formula; space group; case; lab value; method; volume per atom [Å³ per atom]
CsCl; Pm-3m; -; volume 34.84 Å³/atom (diffraction); AM05; 35.2
Mg₂Zn₃O₅; Imm2; uniaxial strain ε = -4.5% along [100]; -; DFT-PBEsol; 11.7
Ca₃AsSb; Pmm2; (001) biaxial strain, ε = -1%; -; DFT-PBE; 36.2
TiPtS4; P-3m1; -; -; PBE+D3(BJ); 18.2
Sn₃GeO₈; I-42m; at p = 15 GPa; -; DFT-PBEsol; 10.1
rocksalt GeSe; Fm-3m; -; GeSe (Pnma): volume 22.91 Å³/atom (diffraction); PW91; 22.8
Ga₃Al₂P₅; Cm; uniaxial strain ε = -2% along [100]; -; GFN1-xTB (tight binding); 21.8
Fe₂Co₂BC; Pm; uniaxial strain ε = +1.5% along [100]; -; DFT-PBEsol; 9.2